Computed values

r2SCAN+D3(BJ) gives arsenic trisulfide (As₂S₃) in P1̄ (+1% (001) biaxial strain) a calculated band gap of 2.08 eV. In experiments on unstrained As2S3 (amorphous), the optical gap is 2.35 eV.
PBEsol predicts that Mg₃WPd₁₂ in P4/mmm (at 3 gigapascals) has a volume of 14.6 Å³/atom.
PBEsol gives Cd₈Mg₂SeSTe₈ in P1 (at 1.5 gigapascals) a hole mass (harmonic mean over directions) of 0.208 m_e.
EAM (force field) predicts that CoAg₂Cu₂ in I4/mmm has an elastic constant C44 of 60.18 GPa, a Poisson's ratio (Hill average) of 0.361, a longitudinal speed of sound in a polycrystal of 4.226 km/s, a transverse speed of sound in a polycrystal of 1.970 km/s and an elastic Debye temperature of 272.7 K.
PBEsol gives Si₃Al₂C₂N₃ in R3m (at 16 gigapascals) a volume of 8.1 Å³/atom.
LDA gives Ge₆SnTe₈ in R3̄ (remark: doubtful: it includes the strain energy of another functional's geometry) an energy of formation of 0.01 eV/atom.
r²SCAN gives 51R-silicon carbide (+1.2% strain applied along the [0001] axis) a volume of 10.4 Å³/atom. When unstrained SiC (51-layer polytype, R3m) is measured, the volume is 10.34 Å³/atom (diffraction).
r²SCAN gives Ga2Al4P3As3 in Cm (remark: doubtful) a mean electron mass of 0.34 m_e.